Simulation summary

Calculations on SrAg2Ga intermetallic [R-3m] with SevenNet-0 (machine-learned potential) (remark: without LO-TO splitting) yield a highest zone-center phonon frequency of 129 cm⁻¹.

With r²SCAN, we obtain for SrHg3Ga intermetallic [I4mm] (remark: without LO-TO splitting) a highest zone-center phonon frequency of 172 cm⁻¹.

With PET-OMAD-S (machine-learned potential), we obtain for Cu2ZnIn2Se3S2 [Cm] (remark: without LO-TO splitting) a highest zone-center phonon frequency of 323 cm⁻¹.

Calculations on AsSeO [I4/mmm] with r²SCAN (remark: without LO-TO splitting) yield a highest zone-center phonon frequency of 388 cm⁻¹.

With r²SCAN, we obtain for MgTi2Sn intermetallic [P4/mmm] (remark: without LO-TO splitting) a highest zone-center phonon frequency of 299 cm⁻¹.

Calculations on monoclinic BaCO3 [P21/m] with GGA-PBEsol (remark: without LO-TO splitting) yield a highest zone-center phonon frequency of 1430 cm⁻¹. In experiments on BaCO3 (Pnma), the highest zone-centre phonon is 1520 cm⁻¹ (unpolarised Raman).

Calculations on Ni2AgZn intermetallic [P4/mmm] with r²SCAN (remark: without LO-TO splitting) yield a highest zone-center phonon frequency of 249 cm⁻¹.

With r²SCAN, we obtain for Nb11Fe intermetallic [Immm] (remark: without LO-TO splitting) a highest zone-center phonon frequency of 239 cm⁻¹.

With HSE06+D3, we obtain for AlSCl [P3m1] (+1.5% uniaxial strain along [1-100], other dimensions held) (remark: doubtful: the cell may not be fully relaxed; without LO-TO splitting) a highest zone-center phonon frequency of 587 cm⁻¹.

With r²SCAN, we obtain for In2PbBi2 [C2/m] (remark: without LO-TO splitting) a highest zone-center phonon frequency of 108 cm⁻¹.

Calculations on LaTaN2O [Pmc2_1] with MACE-MPA-0 (machine-learned potential) (remark: without LO-TO splitting) yield a highest zone-center phonon frequency of 879 cm⁻¹.

Calculations on MgNiO2 [I41/amd] with GGA-PBEsol (remark: not the ground state; without LO-TO splitting) yield a highest zone-center phonon frequency of 483 cm⁻¹.

With PET-OMAD-S (machine-learned potential), we obtain for La2Ag4ZnIn3 intermetallic [Amm2] (+4.5% shear strain between [100] and [010]) (remark: without LO-TO splitting) a highest zone-center phonon frequency of 220 cm⁻¹.

Calculations on TiNb intermetallic [Fd-3m] with GGA-PBEsol (remark: without LO-TO splitting) yield a highest zone-center phonon frequency of 229 cm⁻¹.

With r²SCAN, we obtain for Ag5Cu intermetallic [Pmmm] (remark: without LO-TO splitting) a highest zone-center phonon frequency of 172 cm⁻¹.

With HSE, we obtain for CaAuLi intermetallic [Imm2] (at 4.5 GPa) (remark: without LO-TO splitting) a highest zone-center phonon frequency of 401 cm⁻¹.

With GGA-PBEsol, we obtain for Ga2SeTe2 [Imm2] (remark: without LO-TO splitting) a highest zone-center phonon frequency of 260 cm⁻¹.

Calculations on NiIn2 intermetallic [Fm-3m] (+2% biaxial strain in the (001) plane) with r²SCAN (remark: without LO-TO splitting) yield a highest zone-center phonon frequency of 168 cm⁻¹.

With GGA-PBEsol, we obtain for BaCdOPo [P6_3mc] (+2.25% biaxial strain in the (10-10) plane, other dimensions held) (remark: without LO-TO splitting) a highest zone-center phonon frequency of 470 cm⁻¹.

Calculations on Zn2SiGeSe6 [R3] (+1.5% uniaxial strain along [0001]) with optPBE-vdW (remark: without LO-TO splitting) yield a highest zone-center phonon frequency of 331 cm⁻¹.

Calculations on Si3As4 [P6_3/m] with PET-OMat-S (machine-learned potential) (remark: without LO-TO splitting) yield a highest zone-center phonon frequency of 389 cm⁻¹.

Calculations on PdPt7Si4 (palladium platinum silicide) [I-42m] with GGA-PBEsol (remark: without LO-TO splitting) yield a highest zone-center phonon frequency of 436 cm⁻¹.

With rVV10+SOC, we obtain for MgTlBiCl6 (magnesium thallium bismuth chloride) [P312] (remark: doubtful: it relaxed to a cell whose proportions differ from the given one's by over 8%; without LO-TO splitting) a highest zone-center phonon frequency of 258 cm⁻¹.

Calculations on D019 Ti3In [P6_3/mmc] with HSE12s (remark: without LO-TO splitting) yield a highest zone-center phonon frequency of 286 cm⁻¹.